MoCuAl2 [P4/mmm], (100) biaxial strain, ε∥ = +2.4%, ε⊥ = 0 by rSCAN → density of states within about 0.2 eV of the Fermi level 0.674 states/eV per atom, mean Fermi velocity 3.191 10⁵ m/s, energy relative to the unstrained cell 16.49 meV/atom, mean in-plane stress, positive in tension 7.534 GPa
HfZrGe2O8 [P-42m] by WC → formation energy -2.4 eV per atom
WTiPt2 [Cmmm] by r2SCAN meta-GGA → volume 15 Å³ per atom
BaGa4O7 [Pmn2_1] by HSE06 hybrid DFT → volume 15 Å³ per atom
C6H3I2NO3 [P-1] by TASK → calculated band gap 2.3 eV
CaRuC [P4/nmm], 4.5 GPa by HSE06 hybrid DFT → density of states within about 0.2 eV of the Fermi level 0.240 states/eV per atom
AgAu3Pb [C2/c] by DFT (PBEsol) → density 15.90 g/cm³, mean distance to the nearest neighbour 2.903 Å, lattice constant a 5.099 Å, lattice constant c 5.101 Å, β of the conventional cell 106.7 °, mean distance from the Pb site to its 12 nearest neighbours 3.009 Å
RhAgRu6 [P2/m] by DFT (PBEsol) → elastic Debye temperature 494.9 K
Ag6Si2O7 [P2/c] by r2SCAN+D4 (remark: doubtful: it includes the strain energy of another functional's geometry) → formation energy -1.3 eV per atom
Cd2Mg3S3Se2 [Imm2], (010)-plane biaxial strain: +1.6% by r2SCAN meta-GGA → longest distance from Cd to its first shell of neighbours 2.652 Å, strain normal to the (010) plane -1.452 %
cubic double perovskite barium gadolinium niobate by PET-OMat-S (machine-learned potential) → volume 16 Å³ per atom; vs lab value: Ba2GdNbO6 (I4/m): volume = 15.33 Å³/atom (diffraction)
TiO3 [Cmcm] by r2SCAN+rVV10 (remark: doubtful: it includes the strain energy of another functional's geometry) → formation energy -2.4 eV per atom
ordered In0.75Ga0.25Te, ultrathin sheet, uniaxially strained by -1.5% along a shortest lattice vector by DFT (PBEsol) (remark: doubtful) → electron affinity 4.0 eV
ordered Ge1.25Si1.75C [Pm], 5 GPa by GFN1-xTB (tight binding) → calculated band gap 0.0 eV
Ir2CoPdSi2 [P3m1], -1% biaxial strain in the (0001) plane by HSE06 hybrid DFT → calculated band gap 0.0 eV
BaBPO5 (barium borophosphate) [P3_221] by r2SCAN meta-GGA → volume 13 Å³ per atom; vs lab value: volume = 12.92 Å³/atom (diffraction)